DFT results

At the GW (G0W0 from PBE) level, half-Heusler TiNiSi (+0.8% [111] uniaxial strain) shows a calculated lowest direct bandgap of 2.018 eV.
At the MACE-MPA-0 (machine-learned potential) level, monoclinic ordered Ta0.75Nb0.25C (C2/c, #15) shows a volume of 11.3 Å³ per atom.
At the PBE+D3(BJ) level, hexagonal InNbS4 (P-6m2, #187) (+2% [11-20] uniaxial strain) shows a volume of 20.1 Å³ per atom.
According to PBE, Ge5SiN8 (R-3m) has an a-axis lattice constant of 5.819 angstrom, a unit-cell edge length c of 14.23 angstrom, a mass per unit volume of 6.008 g/cm3, a mean distance to the closest neighbouring atom of 1.926 angstrom, a d_min(N–first shell) of 1.890 angstrom and a largest N–ligand distance in the first coordination shell of 2.009 angstrom.
At the vdW-DF-C09 level, orthorhombic CdSb (cadmium antimonide) (Pbca, #61) (+1% equibiaxial strain in (001)) shows a volume of 29.1 Å³ per atom. Experiment gives unstrained CdSb (Pbca) a volume of 28.46 Å³/atom (diffraction).
According to MACE-MPA-0 (machine-learned potential), HfNb (C2/m) has a volume of 20.2 Å³ per atom.
At the MACE-MPA-0 (machine-learned potential) level, hexagonal CaTeO4 (calcium tellurate) (P6_222, #180) shows a Hill-averaged shear modulus GH of 17.20 GPa, a polycrystalline Young's modulus (Hill) of 46.53 GPa, an elastic constant C11 of 92.15 GPa, an elastic constant C12 of 36.53 GPa, an elastic constant C13 of 29.24 GPa and an elastic constant C33 of 98.98 GPa.
According to revPBE+D3, A-lanthana has a volume of 16.5 Å³ per atom. Experimentally, La2O3 (Ia-3) has a volume of 18.62 Å³/atom (diffraction).
At the AM05 level, orthorhombic BaAg2ZrTe4 (Cmm2, #35) (uniaxially strained by +1% along [010], zero transverse strain) shows an effective mass of electrons of 0.53 m_0.
At the PBEsol level, Co3Pt2Pd3 (P4mm) (on the lattice of Co3Pt2Ni3) shows a net magnetization of 0.74 Bohr magnetons per atom.
At the PBEsol level, orthorhombic Ti2N2S (Cmc2_1, #36) shows an a-axis lattice constant of 11.29 angstrom, a unit cell dimension b of 5.900 angstrom, a unit-cell edge length c of 5.298 angstrom, a mass per unit volume of 2.932 g/cm3, a mean distance to the closest neighbouring atom of 1.967 angstrom and a d_min(N–first shell) of 1.889 angstrom.
At the PBE+D3(BJ) level, monoclinic ordered ZrSe1.5S0.5 (Cm, #8) (-0.5% equibiaxial strain in (100)) shows a volume of 23.4 Å³ per atom.